crystal	symmetry	experiment	method	remark	calculated bandgap [eV]
Y4MgO4S3	R-3m, no. 166	-	DFT (r2SCAN)	-	3.46
TlAlF6	R-3, no. 148	-	PBE0	-	6.32
Na2ZnH4	Cmcm, no. 63	-	DFT (r2SCAN)	-	3.68
Ag2F5	C2/m, no. 12	-	hybrid DFT (HSE06)	-	1.35
CaEr6Pt2Po2	Imm2	-	DFT (r2SCAN)	4f levels left out	0.00
TaO2F	P3121, no. 152	TaO2F (perovskite-type with empty A site, Pm-3m): band gap 4.1 eV (powder, diffuse reflectance)	r²SCAN+rVV10	-	3.71
KSnCl3	Pnma	-	r²SCAN+rVV10	-	3.40
RbClO4	P4/nbm	-	hybrid DFT (HSE06)	-	7.29
RbNaCdO2	I-4m2, no. 119	-	DD-r²SCANH with spin-orbit coupling	-	3.42
Si(CN2)2	P-4n2, no. 118	-	hybrid DFT (HSE06)	-	5.73
BaAl2TeSe3	C2, no. 5	-	HSEsol	-	3.45
BeAl2S4	Pnma, no. 62	-	DD-RSH-CAM	-	4.27
zinc blende CdO	-	CdO (Fm-3m): optical gap 2.5 eV	r²SCAN+rVV10	-	0.00
LiMnRuBr6	P312, no. 149	-	r²SCAN+U	-	0.35
ZrGeO4	I41/amd, no. 141	-	hybrid DFT (HSE06)	-	6.31
Li3SBr	R3c, no. 161	-	DFT (r2SCAN)	-	4.72